First-principles data

At the HSE06 level, TiO(SO₄) in C2/c shows a theoretical minimum direct energy gap of 4.31 eV.
At the anisotropic Eliashberg theory in r2SCAN level, LaMgNi₂Ge₂ in P3̄m1 shows a T_c (anisotropic Eliashberg, r2SCAN) of 8.0 K.
According to r2SCAN+rVV10, a (100) slab of Li₂SiOS₂ in Cmc2₁ has a VBM depth below vacuum of 6.10 eV.
According to r2SCAN, Mg2Ge3O8 in C2/m (temperature: 300) has a c-axis lattice thermal conductivity at room temperature from the Boltzmann transport equation with r2SCAN of 19.70 W m⁻¹ K⁻¹.
According to PBEsol+U, LiNb2O5 in P-1 has a high-frequency dielectric constant of 5.69, a lowest optical phonon frequency at Γ of 95 cm-1 and a highest phonon frequency at Γ with the non-analytical term correction of 825 cm-1.
According to r2SCAN, a (221) slab of ReOs₃ in Pm3̄m has a work function Φ of 4.82 eV.
According to r2SCAN, Ti4NbC4 in C2/m has a shear modulus of 160 GPa and a Young's modulus (Y) of 385 GPa.
According to Boltzmann equation in r2SCAN+U, Mn₃V₂O₈ in Cmce has a relative contribution of phonon coherences to the lattice thermal conductivity at room temperature (BTE, r2SCAN+U) of 11.62 % and an average frequency-normalised phonon broadening at room temperature from r2SCAN+U Boltzmann transport calculations of 2.81 %.
According to r2SCAN, Ca₅Cd₂ in Ibam has an atomic volume of 33.7 Å³ per atom.
At the rev-vdW-DF2 level, Th₂N₂Te in I4/mmm shows an atomic volume of 21.8 Å³ per atom. Experimentally, it has a volume of 21.81 Å³/atom (diffraction).
According to TASK, InOF in Fddd has an excess of the minimum direct energy gap over E_g (DFT, TASK functional) of 0.00 eV.
According to MPB, on r2SCAN with the gap of G0W0@r2SCAN, α-quartz GeO₂ in P3₁21 (gap: G0W0) has a shortest anomalous-dispersion wavelength λ_min of a waveguide of 621 nm.
At the r2SCAN level, ZnHfO3 in R-3c shows a volumetric mass density of 8.21 g/cm3, an energy relative to competing phases of 79 meV/atom and a crystal binding energy relative to isolated atoms of 6.13 eV per atom.
According to phonons at Γ and the response to a field (r2SCAN+rVV10), Ba₂ZnSb₂ in Ibam has an ε_s (AMSET input) of 18.7 and an effective PO phonon energy ħω_PO of 17 meV.
At the r2SCAN, with independent particles level, Fe₆Ga₂B in P6̄2m shows a film k at 365 nm of 2.68 and a film n at 365 nm of 2.26.
According to r2SCAN, the (010) surface of Hf2ZnN in Cmcm has a surface energy σ of 1.66 J m⁻².
At the r2SCAN+rVV10 level, a (010) slab of Cs₅ReO₆ in C2/m shows a surface energy σ of 0.34 J m⁻².
At the r2SCAN level, Cu₂MgSiSe₂S₂ in C2 shows a clamped-ion permittivity ε_∞ computed with the r2SCAN functional of 6.59.
At the r2SCAN level, YZr₅O₁₂ in P1 shows a largest d_33 over all crystal orientations of 8.6 pC/N, a piezoelectric coefficient e_33 along the direction of its maximum of 1.00 C/m2, a max. clamped-film piezoelectric constant e31,f of 1.65 C/m2, a hydrostatic piezoelectric charge coefficient of 1.6 pC/N and a largest shear component of the piezoelectric tensor d_ij of 18.1 pC/N.
According to Boltzmann equation in r2SCAN, Ga₂GeO₅ in P1̄ (temperature: 300) has an isotropic average of the lattice thermal conductivity at room temperature at the r2SCAN level of 9.69 W m⁻¹ K⁻¹, a minimum principal component of κ_ph(300 K) from the BTE at the r²SCAN level of 8.13 W m⁻¹ K⁻¹, a κ_L,max/κ_L,min at room temperature (r2SCAN, BTE) of 1.41, an average relative linewidth ⟨Γ/ω⟩ at room temperature from the r2SCAN phonon Boltzmann equation of 1.70 % and a ratio of coherence conductivity κ_c to total lattice thermal conductivity κ_L at room temperature (BTE with the r2SCAN functional) of 6.00 %.
According to GW (G0W0@r2SCAN), CaO in F4̄3m has a theoretical energy gap of 5.39 eV. Experiment gives CaO (Fm-3m) a band gap of 7.03 eV.
At the r2SCAN level, a (331) slab of InGa₇As₈ in F4̄3m (remark: may be polar) shows a surface energy σ of 0.87 J m⁻².
At the phonons at Γ and the response to a field (r2SCAN+rVV10) level, In₂AsP in I4̄2d shows an ε_s (AMSET input) of 13.9 and an effective PO phonon energy ħω_PO of 35 meV.
At the r2SCAN+rVV10, with independent particles level, La₃Te₂S in P3̄m1 shows a film k at 193 nm of 1.85 and a film n at 193 nm of 2.01.